First-principles data

Calculations on C$_{8}$H$_{9}$NTe (#2) with HISS yield a calculated band gap of 2.82 eV. With DD-RSH-CAM, we obtain for LiNbO3-type MgTiO$_{3}$ (#161) (+0.75% axial strain in the [1$\bar{1}$00] direction) a calculated band gap of 6.64 eV. As measured, unstrained MgTiO3 (R-3) has a band gap of 3.7 eV (298 K). With HSE12s+SOC, we obtain for Sr$_{2}$ZrPt$_{3}$Sb$_{4}$ (#115) a density of states within about 0.2 eV of the Fermi level of 0.357 states/eV per atom. With DFT-PBEsol, we obtain for CuMoSe$_{4}$ (#1) (P1 chemical order, 67% hetero-pairs) (remark: doubtful: a label or description may not fit the structure that was computed) a density of states within about 0.4 eV of the Fermi level of 0.556 states/eV per atom and an energy relative to the P-1 order with 0% unlike pairs of 30.67 meV/atom. Calculations on TaNO (C2/m) (+0.75% shear strain between [100] and [010]) with DFT-PBEsol yield a mean electron effective mass of 1.17 m_e. With MS-B86bl, we obtain for Pt$_{2}$Ag$_{5}$Au$_{5}$ (#47) (uniaxial [010] strain of +2%, laterally clamped) a density of states within about 0.4 eV of the Fermi level of 0.391 states/eV per atom. Calculations on Au5Sn4Bi (P3m1) with r2SCAN+SOC yield a density of states within about 0.2 eV of the Fermi level of 0.334 states/eV per atom. With evGW0@PBEsol, we obtain for Ba2BiTaO6 (C2/m) (+1.5% uniaxial strain along [001]) a calculated smallest direct gap of 3.539 eV and a median energy of the optical transitions of 7.984 eV. As measured, Ba2BiTaO6 (R-3) has a band gap of 3.2 eV (film, 40 nm, optical absorption).